DFT-HSE06 predicts that Ta3Nb2CN4 (space group P3m1) has an average DOS within approximately ±0.2 eV of the Fermi level of 0.206 states/eV per atom.
r2SCAN+SOC predicts that W2VSi6 (space group Fmmm) has an average DOS within approximately ±0.2 eV of the Fermi level of 0.296 states/eV per atom.
DFT-HSE06 predicts that AgAl6 (space group C2/m) has an average DOS within approximately ±0.2 eV of the Fermi level of 0.348 states/eV per atom.
r2SCAN-L gives W5Mo3 (space group Im-3m) (on the lattice of Ta5Mo3) an average DOS within approximately ±0.2 eV of the Fermi level of 0.495 states/eV per atom.
DFT-HSE06 gives tau-MnAl (space group P4/mmm) (-1.6% biaxial strain in the (110) plane) an average DOS within approximately ±0.2 eV of the Fermi level of 0.326 states/eV per atom, a spin polarization ratio near the Fermi energy of -43.20 % and a maximum site-projected spin moment of 3.882 μB. Measurements on unstrained MnAl (τ, P4/mmm) find an ordered moment of 1.94 μB (for Mn).
DFT-r2SCAN predicts that Ti2Cu3 (space group C2/m) has an average DOS within approximately ±0.2 eV of the Fermi level of 0.635 states/eV per atom.
SOGGA11 gives MgTiZn (space group P4/nmm) an average DOS within approximately ±0.2 eV of the Fermi level of 0.747 states/eV per atom.
WC predicts that Nb2MoRh (space group Fm-3m) has an average DOS within approximately ±0.2 eV of the Fermi level of 1.091 states/eV per atom and an average Fermi velocity of 3.417 10⁵ m/s.
DFT-HSE06 predicts that Sc2AuIn (space group P4/mmm) (under 0.5 GPa pressure) has an average DOS within approximately ±0.2 eV of the Fermi level of 0.392 states/eV per atom.
DFT-r2SCAN predicts that LaCu2GaGe (space group I4mm) has an average DOS within approximately ±0.2 eV of the Fermi level of 0.362 states/eV per atom, a polarization-averaged intraband plasma energy of 5.435 eV, an unscreened plasma energy in the basal plane of 5.101 eV, an intraband plasma frequency ωp (E ∥ c) of 6.049 eV, a mean ρ0 × λ over crystal directions of 13.23 10⁻¹⁶ Ω m² and a basal-plane ρλ of 14.49 10⁻¹⁶ Ω m².
DFT (LDA) predicts that La2Ge2Se (space group R-3m) (on the lattice of La2Ge2Te) has an average DOS within approximately ±0.2 eV of the Fermi level of 0.393 states/eV per atom.
vdW-DF-cx predicts that Mn3Sn (space group Fm-3m) (remark: not the ground state) has an average DOS within approximately ±0.2 eV of the Fermi level of 1.382 states/eV per atom, an average Fermi velocity of 2.283 10⁵ m/s, a spin polarization ratio near the Fermi energy of -52.58 % and a maximum site-projected spin moment of 3.106 μB. Measurements on Mn3Sn (P63/mmc) find an ordered moment of 3 μB (for Mn, by neutron diffraction).
r2SCAN+SOC gives NbMo2Se2Te4 (space group P3m1) (under 1.5 GPa pressure) an average DOS within approximately ±0.2 eV of the Fermi level of 0.459 states/eV per atom.
DFT-r2SCAN gives B33 NiTi (space group Cmcm) ((001)-plane biaxial strain: -1.5%, cell clamped out of plane) an average DOS within approximately ±0.2 eV of the Fermi level of 0.472 states/eV per atom, an average Fermi velocity of 2.691 10⁵ m/s, an energy relative to the unstrained structure of 6.737 meV/atom and an average in-plane stress (σxx + σyy)/2 (tensile > 0) of -5.617 GPa.
WC predicts that MgAgCu2 (space group P4/mmm) (on the lattice of MgRhCu2) has an average DOS within approximately ±0.2 eV of the Fermi level of 0.293 states/eV per atom and an average Fermi velocity of 10.03 10⁵ m/s.
rev-vdW-DF2 gives WCu4Al (space group Cmmm) an average DOS within approximately ±0.2 eV of the Fermi level of 0.508 states/eV per atom.